Calculated properties

Task: estimate the PBE result for cubic LaMn12Fe (Fm-3c).
Answer: volume 13 Å³ per atom

Task: estimate the PET-OMat-S (machine-learned potential) result for lithium niobate-type TiFeO3 (+1.5% biaxial strain in the (0001) plane).
Answer: volume 11 Å³ per atom
Experimentally, unstrained TiFeO3 (R-3) has a volume of 10.53 Å³/atom (diffraction).

Q: What does MACE-MPA-0 (machine-learned potential) give for rhombohedral VNb2TaC4 (R3m) (+1.5% uniaxial strain along [0001])?
A: The volume is 11 Å³ per atom.

Q: What does PBEsol give for monoclinic GeSiCSn (Pm)?
A: The volume is 18 Å³ per atom.

Q: What does PBEsol give for monoclinic Pt2PdNiGe4 (Pm) (-3% uniaxial strain along [001])?
A: The volume is 15 Å³ per atom.

Q: What does LDA give for trigonal ordered CdS0.5Se0.5 (P3m1)?
A: The volume is 26 Å³ per atom.

Task: estimate the SevenNet-0 (machine-learned potential) result for cubic CeZrNi4 (F-43m) (+3% uniaxial strain along [111]).
Answer: volume 15 Å³ per atom

Task: estimate the r2SCAN result for orthorhombic TiTaSiGe (Pmmm) (+1% biaxial strain in the (001) plane).
Answer: volume 16 Å³ per atom

Q: What does PBE give for rhombohedral barium titanate (R3m)?
A: The volume is 14 Å³ per atom.
In experiments on it, the volume is 12.85 Å³/atom (diffraction).

Q: What does GFN1-xTB (tight binding) give for zinc-blende AlAs (F-43m) (-0.75% biaxial strain in the (001) plane)?
A: The volume is 22 Å³ per atom.
When unstrained AlAs (F-43m) is measured, the volume is 22.67 Å³/atom (diffraction).

Q: What does rigid-ion Morse (force field) give for trigonal Ba2SrTi3O9 (P-3m1)?
A: The volume is 13 Å³ per atom.

Q: What does r2SCAN give for cubic ordered Cs0.5Rb0.5InCl3 (F-43m)?
A: The volume is 33 Å³ per atom.

Q: What does LDA give for triclinic ordered Sn0.5Ge0.5S1.5Se0.5 (P1) (-1.5% biaxial strain in the (001) plane)?
A: The volume is 24 Å³ per atom.

Task: estimate the PET-OMat-S (machine-learned potential) result for monoclinic ordered ScGa0.5Al0.5O3 (Cm) (+1.2% biaxial strain in the (100) plane).
Answer: volume 12 Å³ per atom

Task: estimate the SevenNet-l3i5 (machine-learned potential) result for orthorhombic TiVO4 (Cmmm) (-1% uniaxial strain along [001]).
Answer: volume 10 Å³ per atom

Q: What does PBE give for orthorhombic Ag2Tl2AsCl (Pmn21) (+2% uniaxial strain along [001])?
A: The volume is 29 Å³ per atom.

Task: estimate the PBEsol result for trigonal Sc2O3 (scandium oxide) (P-3m1).
Answer: volume 11 Å³ per atom
In experiments on Sc2O3 (Ia-3), the volume is 11.89 Å³/atom (296 K, diffraction).

Q: What does PBE+D3(BJ) give for trigonal WNbS2Se2 (P3m1)?
A: The volume is 19 Å³ per atom.

Q: What does r2SCAN give for monoclinic ZrNbNi2 (Pm) (-3.6% uniaxial strain along [010])?
A: The volume is 15 Å³ per atom.

Task: estimate the PBE result for zincblende gallium antimonide (F-43m).
Answer: volume 30 Å³ per atom

Q: What does PBE give for NiAs-type IrSn (P63/mmc) (+4.5% uniaxial strain along [1-100])?
A: The volume is 20 Å³ per atom.
In the lab, unstrained IrSn (P63/mmc) shows a volume of 19.05 Å³/atom (diffraction).

Task: estimate the PBE result for tetragonal VMoCo2Si2 (P-4m2) (at 1.5 GPa).
Answer: volume 14 Å³ per atom

Task: estimate the PBE result for hexagonal BaAgAs (P63/mmc) (+1.5% uniaxial strain along [0001]).
Answer: volume 29 Å³ per atom
Experiment gives unstrained BaAgAs (P63/mmc) a volume of 27.32 Å³/atom (diffraction).

Task: estimate the WC result for monoclinic Sc5InN6 (P2/m).
Answer: volume 11 Å³ per atom

Q: What does PET-OMAD-S (machine-learned potential) give for Nb2CSn MAX phase (P63/mmc)?
A: The volume is 16 Å³ per atom.

Q: What does GFN1-xTB (tight binding) give for trigonal GeSi4C (P3m1) (-2% biaxial strain in the (0001) plane)?
A: The volume is 18 Å³ per atom.

Q: What does PBEsol give for monoclinic ordered SnS1.25Se0.75 (Cm) (-3% biaxial strain in the (001) plane)?
A: The volume is 23 Å³ per atom.

Task: estimate the optB88-vdW result for orthorhombic BiNbTe4 (Imma) (-1% biaxial strain in the (010) plane).
Answer: volume 35 Å³ per atom

Task: estimate the BLYP result for In2AsSb (P-4m2) (at 4.5 GPa).
Answer: volume 32 Å³ per atom

Task: estimate the PET-OMat-S (machine-learned potential) result for monoclinic PdFe2 (C2/m) (remark: not the ground state; doubtful: it relaxed to a cell whose proportions differ from the given one's by over 8%).
Answer: volume 13 Å³ per atom

Q: What does r2SCAN give for cubic TiSiO4 (titanium orthosilicate) (F-43m) (at 6 GPa)?
A: The volume is 20 Å³ per atom.

Task: estimate the SevenNet-0+D3(BJ) (machine-learned potential) result for BiSbTe3 (R3m) (-3% uniaxial strain along [11-20]).
Answer: volume 32 Å³ per atom